DFT results

r2SCAN gives Rb2AlH5 [P4/mmm] (on the lattice of Cs2AlH5) a mean distance to the nearest neighbour of 2.091 Å and a mean distance from the Rb site to its 10 nearest neighbours of 3.062 Å. r2SCAN+D3(BJ)-ATM predicts that ZnCd2C3N6 [C2/m] (under biaxial strain of +2% in the (010) plane) has a computed band gap of 2.6 eV. HSE06 predicts that intermetallic Ni2Cu [P-3m1] has a density of states within about 0.4 eV of the Fermi level of 0.504 states/eV per atom, a spin polarisation near the Fermi level of -51.41 % and a largest spin moment on one atom of 0.919 μB. SevenNet-l3i5 (machine-learned potential) predicts that NaMgTlF4 (sodium magnesium thallium fluoride) [I4mm] has a volume of 16 Å³ per atom. PBEsol gives CrGeSTe [R-3m] a density of states within about 0.2 eV of the Fermi level of 0.344 states/eV per atom, a spin polarisation near the Fermi level of 95.69 % and a largest spin moment on one atom of 3.620 μB. PBEsol predicts that BaSrMgB2S6 [Cm] (-1% biaxial strain in the (100) plane) has a lowest optical phonon at the zone centre (negative if imaginary) of -51.70 cm⁻¹, a mean electronic relative permittivity of 5.414 and a long-wavelength refractive index (mean over directions) of 2.327. PET-OMAD-S (machine-learned potential) predicts that half-Heusler TiCoSb (-1% [110] uniaxial strain) has a mean lattice thermal conductivity at 300 K of 18.62 W/(m K) and a mean lattice thermal conductivity at 300 K with a single isotope of each element of 18.96 W/(m K). When unstrained TiCoSb (F-43m) is measured, the thermal conductivity is 24 W/(m K) (polycrystal, 300 K, measured total). HSE06 predicts that Mg2STe [P3m1] has a computed band gap of 2.4 eV. HSE06+BSE predicts that HfZrO4 (hafnium zirconium oxide) [I-4m2] (under 5 GPa) has a binding energy of the lowest direct exciton of 0.579 eV, an energy of the lowest bright exciton of 5.172 eV and a refractive index at 589 nm with excitons of 2.140. PBEsol gives CsAuS (cesium gold sulfide) [Cmcm] a volume of 33 Å³ per atom. r2SCAN predicts that SnGe3Si [Imm2] has a lattice constant a of 4.096 Å, a lattice constant b of 4.101 Å, a lattice constant c of 29.11 Å, a density of 4.954 g/cm³ and a mean distance to the nearest neighbour of 2.484 Å. LDA predicts that MgK2ZnH2F4 [I4/mmm] (remark: doubtful: it includes the strain energy of another functional's geometry) has an energy of mixing from MgK2ZnF6 and MgK2ZnH6 in the Fm-3m structure of -23.94 meV/atom. rVV10 predicts that CuF [I4/mmm] has a magnetic moment of 0.1 μB per atom. HSE06 predicts that BaAlGaPo4 [I222] has a hole mass (harmonic mean over directions) of 0.221 m_e and an energy of mixing from BaAl2Po4 and BaGa2Po4 in the I422 structure of 1.060 meV/atom. vdW-DF-C09 predicts that intermetallic MnFe2Ni3 [P4/mmm] has a magnetic moment of 1.8 μB per atom. PET-MAD-S 1.6 (machine-learned potential) predicts that CdCu6Si (cadmium copper silicide) [P-6m2] has a formation energy of 0.0 eV per atom.